First-principles data

Calculations on NiGe (space group P63/mmc) with PET-OMat-S (machine-learned potential) yield a volume of 14.1 Å3/atom. Experiment gives NiGe (Pnma) a volume of 13.40 Å³/atom (diffraction).
Calculations on InCaRbP2 (space group P-4m2) with PBEsol (remark: doubtful) yield a mean high-frequency relative permittivity of 6.686.
With optB88-vdW, we obtain for Mn3ZnMgLiO8 (space group R3m) a net magnetic moment μ of 0.57 μB/atom.
With PBE, we obtain for AlInO3 (space group R3m) (ε_biax = -2.25% in the (10-10) plane, all other strains zero) a lowest ω_opt(Γ) (< 0 if imaginary) of 184.4 cm-1.
With rev-vdW-DF2, we obtain for Bi2O2Te (space group R3m) (at 4 GPa) a unit-cell edge length a of 3.825 Å, a c lattice constant of 23.70 Å, a density ρ of 9.582 g/cm^3, an average distance from each atom to its closest neighbor of 2.548 Å, a shortest Te nearest-neighbour distance of 2.955 Å and a largest Te–ligand distance in the first coordination shell of 2.955 Å.
Calculations on a nanosheet of WTe2 (+1.5% in-plane biaxial strain) with SevenNet-0 (machine-learned potential) yield an E_strain of 3.200 meV per atom and a mean in-plane 2D stress (positive = tensile) of 0.877 N/m.
Calculations on Zn6MgSe7 (space group R3m) ((0001) in-plane biaxial strain of +0.8%) with PBE+D3(BJ) yield a m_e* of 0.10 m0.
Calculations on SnZr2Pb3O9 (space group P4/mmm) (under 4 GPa) with revPBE (remark: doubtful) yield a m_e* of 0.29 m0.
With PBE, we obtain for MoTiS4 (space group P-6m2) (using the WMoS4 cell parameters) a calculated electronic band gap of 0.00 eV.
Calculations on a nanosheet of WSSe with PBEsol yield a calculated smallest valence-to-conduction band gap at the same k-point of 1.665 eV.
Calculations on MnFeNi6 (space group P4/mmm) (+1% biaxial strain in the (001) plane) with PBEsol yield a net magnetic moment μ of 1.23 μB/atom.
Calculations on Mo2Se3Te (space group P3m1) with HSE06@PBE yield a calculated electronic band gap of 1.00 eV. Measurements on Mo2Se3Te (alloy, P63/mmc) find an optical gap of 1.42 eV (1 layer, photoluminescence peak).
Calculations on FeSc3Y3Sb2 (space group Amm2) (uniaxial [010] strain of +1%) with LAK yield a density of electronic states g(E) within roughly 0.2 eV on either side of the Fermi level of 0.885 states/eV per atom.
Calculations on PbSi5N8 (space group R-3m) with PBEsol (remark: doubtful) yield an ε_s of 16.3.
With PBE, we obtain for Co3FeHoB (space group P6/mmm) a ΔH_f of -0.34 eV per atom.
Calculations on MoWS4 (space group P-6m2) with GW (G0W0@PBE) yield a calculated electronic band gap of 1.28 eV. Measurements on MoWS4 (alloy, P63/mmc) find a band gap of 1.4 eV (photoluminescence at ambient conditions).
With r²SCAN+rVV10, we obtain for ReVS4 (space group P-6m2) (under 6 GPa) a volume of 15.7 Å3/atom.
Calculations on PdPb4 (space group Ccce) (-0.5% uniaxial strain along [010]) with EAM (force field) yield an E_strain of 0.021 meV per atom and a σ (uniaxial, tension positive) of -0.040 GPa.
With WC, we obtain for CdPbS2 (space group P3m1) a hole conductivity effective mass (directional harmonic mean) of 0.769 m0.
Calculations on PdPt6Li (space group P4/mmm) (uniaxial [001] strain of -1%) with PBE yield a volume of 15.0 Å3/atom.
Calculations on a nanosheet of CdSnSe2 with rSCAN (remark: doubtful) yield a valence band maximum below the vacuum level of 5.74 eV.
Calculations on ferroelectric orthorhombic HfO2 with HSE06 yield a calculated electronic band gap of 6.07 eV. In the lab, HfO2 (amorphous) shows a band gap of 5.7 eV (electron energy loss spectroscopy).
Calculations on Au (space group Fm-3m) with PBE yield a B_0 of 139 GPa. Experiment gives it a bulk modulus of 173.5 GPa (single crystal, from literature single-crystal elastic constants).
Calculations on MgZnO2 (space group P3m1) with MACE-MPA-0 (machine-learned potential) (remark: without LO-TO splitting) yield a highest optical phonon frequency at Γ of 507 cm-1.